{"compound": "V3(O2)F13", "space_group": "C2, #5", "method": "r²SCAN+U+rVV10", "volume per atom [A^3/atom]": 14.9}
{"compound": "Ni2GeSb", "space_group": "P-6m2, #187", "method": "PBEsol", "volume per atom [A^3/atom]": 15.2}
{"compound": "Be2TeO5", "space_group": "C2/c, #15", "method": "r2SCAN", "volume per atom [A^3/atom]": 9.8}
{"compound": "HfO2", "space_group": "Pmn2_1, #31", "method": "HSE06", "volume per atom [A^3/atom]": 11.1, "observed": "HfO2 (P21/c): volume 11.53 Å³/atom (diffraction)"}
{"compound": "BiTaOF6", "space_group": "Aem2, #39", "method": "r²SCANh", "volume per atom [A^3/atom]": 15.5}
{"compound": "Hf5Si3", "space_group": "I4/mcm, #140", "method": "r2SCAN", "volume per atom [A^3/atom]": 18.2}
{"compound": "TlNbO2F2", "space_group": "Pc", "method": "r²SCAN+rVV10", "volume per atom [A^3/atom]": 15.3}
{"compound": "MgZr4N6", "space_group": "C2/m, #12", "method": "HSE06", "volume per atom [A^3/atom]": 12.8}
{"compound": "BaCa2P2", "space_group": "P-3m1", "method": "r²SCAN+rVV10", "volume per atom [A^3/atom]": 30.5}
{"compound": "delafossite AgScO2", "space_group": "R-3m, #166", "method": "HSE06", "volume per atom [A^3/atom]": 13.8}
{"compound": "BeInAsTe", "space_group": "R3m, #160", "method": "r²SCAN+rVV10", "volume per atom [A^3/atom]": 25.5}
{"compound": "CaGe3Se4", "space_group": "P1, #1", "method": "B3LYP", "volume per atom [A^3/atom]": 28.1}